Calculated properties

orthorhombic Y$_3$Ge$_5$Br (space group Pmmn, no. 59); r²SCAN+rVV10; formation energy per atom -0.91 eV per atom
rhombohedral Ti$_3$B$_2$N$_2$ (space group R$\bar{3}$m, no. 166); r²SCAN; formation energy per atom -1.55 eV per atom
hexagonal K$_7$AsS$_2$(0001) surface (space group P6$_3$/mmc, no. 194); r²SCAN+rVV10; semilocal ionisation potential IP = E$_{vac}$ − E$_V$ 1.85 eV; electron affinity (semilocal DFT) 1.22 eV
trigonal BaLa$_8$ (space group P$\bar{3}$, no. 147); r²SCAN+rVV10, with faces that a learned potential relaxed and DFT didn't; formation energy of a 5 nm nanoparticle from MLIP-relaxed slabs (no DFT relaxation) 0.220 eV per atom
NbFeSb half-Heusler(100) surface, spin-restricted; r²SCAN; surface formation energy 2.41 J/m2
trigonal In$_5$Al$_7$N$_7$(0001) surface (space group P3m1, no. 156); r²SCAN; surface formation energy 0.26 J/m2
orthorhombic MnCoP (space group Pnma, no. 62); r²SCAN; volume per atom 11.3 Å^3/atom; vs measured: volume = 11.64 Å³/atom (diffraction)
Fe3Co7 (space group R-3m); r²SCAN; density 8.57 g/cm3; formation energy with respect to competing phases 26 meV atom⁻¹; atomization energy per atom 4.82 eV per atom; N(E$_F$) 0.86 per eV per atom
η2-CuAl; r²SCAN; bulk modulus 127 GPa
Ti2Ir2SnTe (space group I-42d), (111) surface; r²SCAN (remark: may be polar); surface formation energy 1.76 J/m2
monoclinic TlCo$_3$S$_5$ (space group C2/m, no. 12); r²SCAN; formation energy per atom -0.47 eV per atom
rhombohedral Fe$_3$ZnC(0001) surface (space group R$\bar{3}$m, no. 166); r²SCAN; WF 5.00 eV